DFT results

| crystal | symmetry | theory | ΔEf [eV per atom] | measured |
|---|---|---|---|---|
| orthorhombic NaMgF3 (sodium magnesium trifluoride) | Pnma | r2SCAN meta-GGA | -3.51 | formation enthalpy = -1716 kJ/mol (298 K) |